First-principles data

formula; symmetry; system; theory; remark; result; measured
Sc3RuPt2; P4/mmm; -; r2SCAN+rVV10; -; average DOS within approximately ±0.4 eV of the Fermi level 0.392 states/eV per atom; -
tetragonal Ru2LaMgGe2; P4mm, No. 99; neutral germanium antisite on the magnesium site, 24 atoms/cell; DFT-PBEsol; -; average DOS within approximately ±0.4 eV of the Fermi level 0.479 states/eV per atom; -
Zr2PtNiGe4; Pm; Ga substituting for Ge (next to 2 Ni and 1 Pt), 1 in 16; DFT-r2SCAN; doubtful: it includes the strain energy of another functional's geometry; energy of substitution -0.3 eV; -
orthorhombic Pt2YGe2; Cmme, No. 67; arsenic dopant on a germanium site (4-fold site), substituted fraction x = 1/12; DFT-PBEsol; -; average DOS within approximately ±0.4 eV of the Fermi level 0.508 states/eV per atom; -
orthorhombic V2Mg3O8; Cmce, No. 64; -; DFT-r2SCAN; -; "a-axis lattice constant 6.030 Å; cell length b 11.44 Å; unit-cell parameter c 8.289 Å"; a = 6.061, b = 11.44, c = 8.312 Å (powder XRD, on the paper's own axes)
orthorhombic Au4Pd3Y; Immm, No. 71; -; DFT-HSE06; -; average DOS within approximately ±0.2 eV of the Fermi level 0.283 states/eV per atom; -
tetragonal Ga2Cu4MnHf; P4/mmm, No. 123; -; GAM; -; net spin moment 0.5 μB per atom; -
Sr7PbO8; Fm-3m; -; rev-vdW-DF2; doubtful: the cell and its end members may not have kept one structure; formation energy referenced to the Pbcm phases of PbO and SrO -0.447 meV per atom; -